Computed values

ScNb$_3$C$_2$P$_2$ (P3m1) by HSE12s+SOC → V/N 13.7 Å^3/atom
Li$_2$CdGeSe$_2$Te$_2$ (Fmm2) by HSE06 (remark: doubtful: it includes the strain energy of another functional's geometry) → enthalpy of formation -0.73 eV per atom
CuTa$_2$W$_5$ (Pm) by MACE-MPA-0 (machine-learned potential) → incompressibility 270 GPa
Pt$_5$NiP (P4/mmm) by LDA (remark: doubtful: it includes the strain energy of another functional's geometry) → enthalpy of formation -0.21 eV per atom
C$_8$H$_4$As$_2$ (P2$_1$/c), at 4.5 GPa by HSE06+D3(BJ) → V/N 11.2 Å^3/atom
Pd$_2$NiSi$_4$ (C2/m), uniaxial [100] strain of +0.8% by r2SCAN → unit-cell edge length a 6.481 Å, b lattice parameter 3.695 Å, lattice parameter c 8.922 Å, density 6.144 g/cm^3, average nearest-neighbor distance ⟨d$_{NN}$⟩ 2.393 Å, shortest Si nearest-neighbour distance 2.330 Å
tin monocarbide (R3m) by WC (remark: doubtful: it includes the strain energy of another functional's geometry) → enthalpy of formation 0.79 eV per atom
CsLiZnF$_6$ (P-31c) by PET-MAD-S 1.6 (machine-learned potential) → enthalpy of formation -2.18 eV per atom
Ga$_5$H$_9$ (I4mm) by r2SCAN+D4 → V/N 16.0 Å^3/atom
C4N5S3 (P-1) by r2SCAN+D3(BJ) → V/N 13.5 Å^3/atom; vs measured: volume = 14.26 Å³/atom (293 K, diffraction)
C$_6$Br$_4$O$_6$Ru$_2$ (C2/m) by rVV10 → theoretical minimum direct energy gap 2.078 eV
Cs$_2$PbZn$_2$S$_4$ (C2/m), under biaxial strain of +1.6% in the (001) plane by r2SCAN-L → directional harmonic mean hole mass ⟨1/m$_h$*⟩⁻¹ 1.318 m_0, strain energy 1.905 meV/atom, average in-plane normal stress (+ tensile, − compressive) 1.016 GPa
Mg4CuGa (I422), at 8 GPa by r2SCAN → theoretical band gap 0.00 eV
C$_{16}$H$_{24}$I$_4$CuN$_2$ (C2) by LDA → highest spin moment of any atom 0.315 Bohr magnetons
dipotassium disulfide (P-62m) by PET-OMat-S (machine-learned potential) → V/N 31.5 Å^3/atom
inverse Heusler Mn$_2$CoAl by HSE12 (remark: doubtful) → net spin moment 0.49 μB/atom; vs measured: saturation moment per atom = 0.487 μB (inverse Heusler, arc-melted)
MgNi$_2$Ga (Fm-3m), keeping the MgPd$_2$Ga lattice by r2SCAN → DOS near E$_F$ (about ±0.2 eV) 0.632 states/eV per atom, average Fermi velocity 4.507 10⁵ m/s, DOS spin polarization near E$_F$ -40.96 %, highest spin moment of any atom 0.409 Bohr magnetons
Ta$_6$CuAu (P4/mmm) by r2SCAN → theoretical band gap 0.00 eV
Y6ScGaN8 (P2/m), -3% biaxial strain in the (001) plane by PBEsol → V/N 12.8 Å^3/atom
ZrRuCoGe (P-43m) by PBEsol → V/N 14.2 Å^3/atom
La$_2$Sc$_2$HfZrPt$_4$ (C222), +4.5% [100]/[001] shear strain by AM05 → DOS near E$_F$ (about ±0.2 eV) 0.883 states/eV per atom
SnGeSeTe (P2$_1$/m) by LDA → theoretical minimum direct energy gap 0.398 eV
boron monophosphide (P6$_3$/mmc), +1.5% (0001) biaxial strain, out-of-plane dimension fixed by r2SCAN+rVV10 → directional harmonic mean hole mass ⟨1/m$_h$*⟩⁻¹ 0.379 m_0, strain energy 11.45 meV/atom, average in-plane normal stress (+ tensile, − compressive) 6.851 GPa
Pd$_7$Tl (Fm-3m) by PBEsol (remark: without LO-TO splitting) → highest Γ-point phonon frequency 218 cm^-1
VAu$_6$Zn (P4/mmm) by WC (remark: doubtful: it includes the strain energy of another functional's geometry) → enthalpy of formation -0.04 eV per atom
BaAl$_2$SnO$_6$ (P4/mmm) by LDA → DOS near E$_F$ (about ±0.2 eV) 0.240 states/eV per atom
double perovskite LiLa$_2$NbO$_6$, uniaxial [001] strain of -0.5% by PBEsol → theoretical band gap 3.45 eV
Au7Ge (Fm-3m) by PET-OMAD-S (machine-learned potential) → polycrystalline P-wave velocity 2.983 km/s, polycrystalline transverse sound velocity 0.626 km/s, Debye temperature from elastic wave velocities 82.72 K
Li$_2$ReBr$_6$ (P-31m) by r2SCAN (remark: not the ground state; doubtful: it includes the strain energy of another functional's geometry) → enthalpy of formation -1.16 eV per atom
Cd$_3$GeTe$_4$ (Pm-3m) by PET-OMat-S (machine-learned potential) → V/N 28.4 Å^3/atom
CoSn$_2$Si$_2$ (C2/m) by PBEsol → DOS near E$_F$ (about ±0.2 eV) 0.466 states/eV per atom
Cr2Co5Ni (I4/mmm) by HSE06 → net spin moment 2.17 μB/atom